Q: What does HSEsol give for the (110) surface of La2PdNiCu (space group P21/m) (14.1 Å film)?
A: The D(E) averaged from about 0.2 eV below to about 0.2 eV above E_F is 0.552 states/eV per atom.

Task: estimate the BEEF-vdW result for the (110) surface of TiNb2Mo3 (space group P4/mmm) (4.5 Å film).
Answer: work function 4.6 eV

Task: estimate the SevenNet-l3i5 (machine-learned potential) result for orthorhombic SnMgSr (space group Pnma, #62).
Answer: atomic volume 30 Å³/atom
In experiments on SnMgSr (Pnma), the volume is 29.35 Å³/atom (diffraction).

Task: estimate the PET-OMAD-S (machine-learned potential) result for the (001) surface of Cu8Sn (space group I4/mmm) (5.6 Å film).
Answer: surface energy σ 1.5 J m-2

Q: What does r2SCAN+SOC give for substitutional sodium on the calcium site (NaCa) (next to 8 Ge and 4 Pt) in hexagonal PtCa2Ge3 (space group P6/mmm, #191) (1 out of 8)?
A: The D(E) averaged from about 0.4 eV below to about 0.4 eV above E_F is 0.266 states/eV per atom.

Task: estimate the r2SCAN+rVV10 result for the hexagonal CuNiSr2 (10-10) surface (space group P63/mmc, #194) (slab thickness = 3.6 Å).
Answer: surface energy σ 0.9 J m-2

Q: What does PBEsol+DMFT give for 1T-vanadium(IV) selenide?
A: The largest local d moment surviving at long times in the paramagnet is 0.627 μB, the instantaneous d-shell moment (maximum over sites) is 1.929 μB and the ratio of the quasiparticle effective mass to the band mass is 1.617.

Task: estimate the PBEsol result for tetragonal ordered Mg0.5Zn0.5Se (space group I-42d, #122).
Answer: lowest optical-branch frequency at the BZ center (negative for an imaginary mode) 67.60 cm^-1

Task: estimate the PBEsol result for tetragonal TaNa2CsSe4 (space group I-42m, #121).
Answer: electron effective mass 0.91 m_e

Task: estimate the r2SCAN result for rhombohedral VTaHfC2 (space group R3m, #160).
Answer: a-axis lattice constant 3.129 Å, c-axis lattice parameter 22.09 Å, density 11.55 g/cm^3, average distance from each atom to its closest neighbor 2.159 Å and shortest interatomic distance d_min 2.140 Å

Q: What does PBEsol give for the tetragonal Zn4PtHf5 (101) surface (space group P4/mmm, #123) (slab thickness = 12.9 Å)?
A: The D(E) averaged from about 0.2 eV below to about 0.2 eV above E_F is 0.750 states/eV per atom.

Q: What does r2SCAN give for substitutional lithium on the magnesium site (LiMg) in cubic dimagnesium germanide (1 out of 32)?
A: The a-axis lattice constant is 6.363 Å, the mean dopant-site bond length (CN = 4) is 2.778 Å and the lattice volume change on a per-atom basis is -0.165 %.

Q: What does PBEsol give for Ru4Rh3 (space group P63/m)?
A: The atomic volume is 13 Å³/atom.

Q: What does r2SCANh give for W substituting for Ta in Mg4AlTaO8 (space group F-43m) (1 in 4)?
A: The M_tot per cell is 1 μB and the largest on-site spin moment is 0.495 μB.

Q: What does PET-OMat-S (machine-learned potential) give for monoclinic Al3Au2Ba (space group C2/m, #12) (remark: without LO-TO splitting)?
A: The highest phonon wavenumber at q = 0 (without LO–TO splitting) is 316 cm^-1.

Q: What does PBEsol give for orthorhombic Pt2Pd3Fe4 (space group Imm2, #44)?
A: The ΔE_f is -0.1 eV/atom.